We ran r2SCAN on the (11-20) surface of IrPd5 (P-6m2) (5.5 Å film) and found that its mean distance to the nearest neighbour is 2.616 Å, its distance between the film's outermost nuclei is 4.112 Å and its shortest distance between two atoms is 2.471 Å.
We ran r²SCAN+rVV10 on an isolated sheet of ordered PdSe0.5S1.5 (Pc) (1L nanosheet) and found that its mean distance to the nearest neighbour is 2.222 Å, its height between the outermost atoms is 5.323 Å, its lattice constant a is 5.506 Å and its lattice constant b is 5.619 Å.
We ran r2SCAN on the (110) surface of NaCoF3 (Cmcm) (5.7 Å film) and found that its surface energy is 0.64 J/m².
We ran LDA on ordered CdSe0.5S0.5 (Cmmm) and found that its volume is 26.6 Å³ per atom.
When the (110) facet of LaSO (Cmce) (10.7 Å thick film) is calculated with PBEsol, the surface energy is 0.97 J/m².
We ran PBEsol on a neutral H interstitial in SrCr2As2 (I4/mmm) (25-atom cell) (remark: not the ground state) and found that its density of states within about 0.4 eV of the Fermi level is 0.821 states/eV per atom, its spin polarisation near the Fermi level is 10.79 %, its net spin moment of the cell is 19.09 μB and its largest spin moment on one atom is 1.932 μB.
We ran HSE12s on an isolated sheet of Sn2InSbSe5 (Cmc21) (1L nanosheet) and found that its electron affinity is 3.77 eV.
When Pb substituting for Mg in Mg4IrCu (I422) (1 in 32) is calculated with MACE-MPA-0 (machine-learned potential), the substitution energy is 0.60 eV.
We ran PBEsol on the (11-20) facet of MgLaNi2Ga2 (P-3m1) (6.3 Å thick film) and found that its work function is 3.97 eV.
When a substitutional Ru impurity at the Fe site in D019 Fe3Ge (P63/mmc) (site fraction 1/18) is calculated with r2SCAN, the density of states within about 0.4 eV of the Fermi level is 0.540 states/eV per atom, the spin polarisation near the Fermi level is -22.03 %, the net spin moment of the cell is 41.4 μB and the largest spin moment on one atom is 2.550 μB.
We ran r2SCAN on NiSi (nickel monosilicide) (Pmmn) and found that its formation energy is -0.42 eV per atom. In the lab, NiSi (Pnma) shows a formation enthalpy of -86.3 kJ/mol.
When a substitutional P impurity at the Se site in ordered HgSe0.25Te0.75 (Pmn21) (site fraction 1/4) is calculated with PBEsol, the substitution energy is 1.01 eV.
When ordered Sc0.8Al0.2N (I4/m) is calculated with r2SCAN, the lattice constant a is 6.988 Å and the lattice constant c is 4.461 Å.
When the (001) surface of KAl2NbO6 (C2/c) (11.3 Å film) is calculated with r2SCAN, the electron affinity is 3.21 eV.
We ran HSE06 on a neutral Cu-on-Zn antisite in Cu2ZnO4 (C2/c) (28-atom cell) and found that its calculated widest gap near the Fermi level is 1.637 eV, its calculated gap between filled and empty levels is 1.637 eV, its net spin moment of the cell is 1 μB and its largest spin moment on one atom is 0.767 μB.
When a (110) slab of PtHg (thickness of about 8 Å, with substitution of the outermost Hg by Mn) is calculated with PBEsol, the mean distance to the nearest neighbour is 2.725 Å, the height between the outermost atoms is 6.073 Å and the distance from a replaced site to the nearest atom of the rest of the film is 2.697 Å.